First-principles data

* beta-Y$_2$Si$_2$O$_7$: HSE HSE06 lattice thermal conductivity in the a direction at 300 K from the phonon BTE 11.57 W/mK, κ$_L$ along b at 300 K (BTE, HSE06) 7.36 W/mK, lattice thermal conductivity along the c axis at 300 K (BTE, HSE06) 9.15 W/mK, phonon mean free path at 50% cumulative lattice thermal conductivity at 300 K (BTE, HSE06) 52.4 nm, orientation-averaged phonon thermal conductivity at 300 K excluding phonon-isotope scattering (BTE with the HSE06 hybrid functional) 9.37 W/mK, four-phonon scattering fraction for heat-carrying phonons at 300 K (BTE, HSE06) 13.0 %; vs measured: thermal conductivity = 6.3 W/(m K) (polycrystal, 295 K, steady-state thermoreflectance)
* NiMnO$_2$(OH) (Cmc2$_1$, No. 36), (011) face: r²SCAN (remark: may be polar) specific surface energy 1.14 J m-2
* α-Hf$_2$O(PO$_4$)$_2$ (C2/m, No. 12): r²SCAN density 5.51 g/cm³, E$_{compound}$ − E$_{competing}$ phases -23 meV/atom, E$_{coh}$ per atom 6.59 eV per atom
* Zr$_3$Al$_2$N (P4$_1$32, No. 213), (211) face: r²SCAN specific surface energy 1.91 J m-2
* ordered Mg$_{0.5}$Zn$_{0.5}$S (Pna2$_1$, No. 33), temperature: 900, bands: hse06, carriers: holes, doping: 19: perturbation theory (r²SCAN) ε$_∞$ used in AMSET 4.5
* Cu$_8$Be (I4/mmm, No. 139): r²SCAN compression modulus 162 GPa
* KLiZnO2 (C2/m): HSE formation energy from the elements -1.58 eV per atom
* Na$_2$WO$_4$ (Fd$\bar{3}$m, No. 227): strained cells' levels (r²SCAN, without spin-orbit coupling) electron DP constant 0.8 eV
* chalcopyrite LiInSe$_2$, (110) face: r²SCAN VBM depth below vacuum 6.22 eV
* Zn$_3$(AsO$_4$)$_2$ (P2$_1$/c, No. 14), (001) face: r²SCAN specific surface energy 0.63 J m-2
* rock-salt NiO, start: r²SCAN: spin-polarised G0W0@r²SCAN (with r²SCAN+U's spin-orbit coupling added) spin–orbit-corrected G₀W₀(r²SCAN) bandgap 3.65 eV, energy separation between spin-up and spin-down conduction band minima from single-shot GW on r2SCAN with SOC 0.00 eV, position of the lowest empty d state relative to the CBM from r²SCAN-based G₀W₀ with spin-orbit coupling 0.23 eV
* BaP$_8$ (P$\bar{1}$, No. 2): strained cells' stresses (r²SCAN) longitudinal elastic modulus (AMSET input) 79 GPa
* ZnBeSe$_2$ (I$\bar{4}$2d, No. 122): strained cells' stresses (r²SCAN) longitudinal elastic modulus (AMSET input) 127 GPa
* Rb2CuSb (Cmcm): r²SCAN density 4.07 g/cm³, E$_{compound}$ − E$_{competing}$ phases 17 meV/atom, E$_{coh}$ per atom 2.37 eV per atom
* EuYSi$_4$N$_7$ (P6$_3$mc, No. 186), (10$\bar{1}$3) face: r²SCAN (remark: may be polar) specific surface energy 2.00 J m-2
* CsPtTl$_4$ (Pmma, No. 51): r²SCAN degree of current spin polarization (negative when minority-spin dominated) 0.00 %, minimum plasma frequency over all directions 1.66 eV, maximum plasma frequency over all directions 3.36 eV, resistivity–MFP product 31.6 10⁻¹⁶ Ω m², (ρλ)_min (best transport axis) 23.7 10⁻¹⁶ Ω m², worst-axis ρλ product 68.2 10⁻¹⁶ Ω m²
* Ba2CaGe2N2 (P21/m), (011) surface: r²SCAN workfunction 2.42 eV
* BaMn$_2$Ge$_2$ (I4/mmm, No. 139): r²SCAN shear modulus 46 GPa, tensile modulus 109 GPa
* Ag$_2$PSe$_4$ (I$\bar{4}$2m, No. 121): r²SCAN volume per atom 27.1 A^3/atom
* ZnBe$_2$S$_3$ (Fdd2, No. 43): r²SCAN+rVV10 density 3.12 g/cm³, E$_{compound}$ − E$_{competing}$ phases 17 meV/atom, E$_{coh}$ per atom 4.24 eV per atom
* CuFe$_2$V$_3$O$_{12}$ (P$\bar{1}$, No. 2): Meep, on r²SCAN+U with the gap of HSE06 wire-grid polarizer extinction ratio at 248 nm 19.8 dB, pass-axis transmittance of the wire grid at 248 nm 54 %
* MgAl$_2$Te$_4$ (I$\bar{4}$, No. 82), (101) face: r²SCAN specific surface energy 0.47 J m-2
* (01-12) ErNi3Al9 surface (R32), no spin: r²SCAN workfunction 4.13 eV
* ScZrCoSi$_2$ (C2/m, No. 12): Meep, on r²SCAN wire-grid polarizer extinction ratio at 248 nm 33.0 dB, pass-axis transmittance of the wire grid at 248 nm 44 %
* ThCo$_2$Ge$_2$ (I4/mmm, No. 139): r²SCAN formation energy from the elements -0.57 eV per atom
* Bi$_4$Te$_2$Se (R$\bar{3}$m, No. 166): r²SCAN+D4, with independent particles imaginary refractive index k of the film at 248 nm 2.19, 248 nm refractive index (RI) of the film 0.72
* RbLaSi(CN$_2$)$_4$ (I$\bar{4}$, No. 82): r²SCAN+rVV10 net spin moment 0.00 Bohr magnetons per atom
* CaZrGeO$_5$ (P$\bar{1}$, No. 2): r²SCAN with independent particles and HSE06's gap, where absorption reaches 1 per μm photon energy at which the absorption coefficient reaches 1 μm⁻¹ 5.85 eV
* HfTi4Bi4 (I4/m): GGA-PBEsol volume per atom 22.8 A^3/atom
* Ni$_4$CuAl$_3$ (Cmmm, No. 65), spin-orbit: if heavy: isotropic Eliashberg theory in r²SCAN superconducting T$_c$ within the isotropic approximation to Eliashberg theory 0.0 K
* Ca$_2$V$_3$O$_8$ (C2/m, No. 12): HSE highest Γ-point phonon frequency without LO–TO splitting (HSE06) 743 cm^-1, maximum IR mode intensity calculated with HSE06 2569 km/mol per formula unit, volume-normalised total infrared band strength at the HSE06 level 96.36 km/mol per Å³, strongest IR line intensity normalized to the sum of all IR intensities, calculated with HSE06 17 %
* Sc$_2$RhAl (Fm$\bar{3}$m, No. 225): r²SCAN volume per atom 18.0 A^3/atom